Calculated properties

Ta2AuAl (Immm), lithium replacing gold, site fraction 1/9 by r2SCAN meta-GGA -> electronic density of states near the Fermi level (within about 0.4 eV) 0.551 states/eV per atom
BaCaZnBi2 (Cmc21), (100) slab, slab thickness = 4.8 Å by DFT-LDA -> VBM depth below vacuum 3.11 eV
Co3Si (P63/mmc), indium replacing cobalt, site fraction 1/18 by HSE06 hybrid DFT -> electronic density of states near the Fermi level (within about 0.4 eV) 0.416 states/eV per atom
alpha-silver aluminate, molybdenum replacing aluminum, site fraction 1/7 by HSE06 hybrid DFT -> substitutional energy 4.18 eV
BaCoSi2 (Pmmn), calcium replacing barium, site fraction 1/8 by optB88-vdW -> electronic density of states near the Fermi level (within about 0.4 eV) 0.543 states/eV per atom
In2TeSe (P-6m2), As substituting for Te, 25% As by rev-vdW-DF2 (remark: doubtful) -> M_tot per cell 0.099 μB, highest spin moment of any atom 0.042 μB
UFeC2 (P4/nmm), Zr substituting for U, 1 in 8 by r2SCAN+SOC -> electronic density of states near the Fermi level (within about 0.4 eV) 0.986 states/eV per atom
UHg2 (P6/mmm), (10-10) surface, 4.4 Å film by DFT-LDA -> electronic density of states near the Fermi level (within about 0.2 eV) 2.473 states/eV per atom, spin polarization near the Fermi level 48.69 %, highest spin moment of any atom 2.640 μB
Zr3RhN, (110) film, with a thickness of about 9 Å, orientation given in the ordered crystal's own axes by MS0 -> electronic density of states near the Fermi level (within about 0.2 eV) 0.798 states/eV per atom
MgLa2N2 (I4/mmm), (101) slab, slab thickness = 10.8 Å by HSE06 hybrid DFT -> calculated band-gap energy 0.00 eV
Nb5Mo (P4/mmm), titanium replacing niobium (site 1 of 3), site fraction 1/20 by OFR2 -> electronic density of states near the Fermi level (within about 0.4 eV) 1.252 states/eV per atom
Sb2SSe2 (Cm) by r2SCAN+D3(BJ)+SOC -> average volume per atom 26.1 A^3/atom
MgCu5 (C2/m) by DFT (PBEsol) -> calculated band-gap energy 0.00 eV
VTi3C3N (R3m), neutral antisite carbon on the nitrogen sublattice, 32-atom host supercell by r2SCAN meta-GGA -> electronic density of states near the Fermi level (within about 0.4 eV) 0.293 states/eV per atom
Ni4Cu2Ag2InSn3 (Imm2) by r2SCAN meta-GGA -> E_form 0.01 eV per atom
OsSi (osmium monosilicide) (Pm-3m) by r2SCAN+SOC -> electronic density of states near the Fermi level (within about 0.4 eV) 0.126 states/eV per atom
LaAu2GaSi (P4/nmm), (100) slab, slab thickness = 8.7 Å by BLYP (remark: doubtful: it includes the strain energy of another functional's geometry) -> specific surface energy 0.72 J m⁻²
Ga7BAs4Sb4 (P1), tin replacing arsenic (site 1 of 4), site fraction 1/8 by HSE06 hybrid DFT -> calculated ε(lowest unoccupied) − ε(highest occupied) 0.000 eV
ScAl4As3Se3 (Pmm2) by RS-DDH -> calculated band-gap energy 1.73 eV
RbNbAsO5Cl (P4/nmm) by HSE06 hybrid DFT -> unit cell dimension a 6.681 Å, unit cell dimension c 7.901 Å
Ca2Zn3Ge (Pmc21), (010) slab, slab thickness = 7.7 Å by HSE06 hybrid DFT -> calculated band-gap energy 0.00 eV
Ba6Bi3O2 (I4/mmm), neutral oxygen self-interstitial, pure-element reservoirs, 33-atom supercell by HSE06 hybrid DFT (remark: doubtful: it includes the strain energy of another functional's geometry) -> E_form -1.83 eV
Ca2HfPt4Ga3 (P-4m2), neutral carbon interstitial, 30-atom host supercell by optB88-vdW -> electronic density of states near the Fermi level (within about 0.4 eV) 0.405 states/eV per atom
Mg2Cd3SSe4 (R3m) by DFT (PBEsol) -> me* 0.11 m₀
Ba2AuIn3Al4 (P-4m2) by DFT (PBEsol) -> unit cell dimension a 4.664 Å, unit cell dimension c 11.38 Å
Mg3BePo4 (P-43m) by r2SCAN meta-GGA -> speed of sound (shear waves, polycrystal) 1.607 km s⁻¹, elastic-constant Debye temperature TD 165.8 K
ScIn2CrO6 (R3) by PBEsol+DMFT -> calculated band-gap energy 2.52 eV
YNiAl4Ge2 (R-3m), (11-20) slab, slab thickness = 8.1 Å by r2SCAN meta-GGA -> average nearest-neighbor distance 2.480 Å, distance between the top and bottom atomic planes of the slab 6.551 Å, shortest interatomic distance 2.338 Å
Ba2YS3 (P-3m1), (10-10) slab, slab thickness = 14.4 Å by r2SCAN meta-GGA -> electronic density of states near the Fermi level (within about 0.2 eV) 0.291 states/eV per atom
NaMn3O6 (C2/m), sulfur replacing oxygen (site 1 of 2), site fraction 1/18 by r2SCAN+rVV10 -> M_tot per cell 24 μB, highest spin moment of any atom 2.495 μB
Li2TlCl3 (Immm), (010) slab, slab thickness = 7.7 Å by HSE06 hybrid DFT -> average nearest-neighbor distance 2.536 Å, distance between the top and bottom atomic planes of the slab 5.400 Å, shortest interatomic distance 2.346 Å
hexagonal perovskite Ba5Ta4O15 by DFT (PBEsol) -> unit cell dimension a 5.763 Å, unit cell dimension c 11.76 Å; vs lab value: a = 5.776, c = 11.82 Å (diffraction)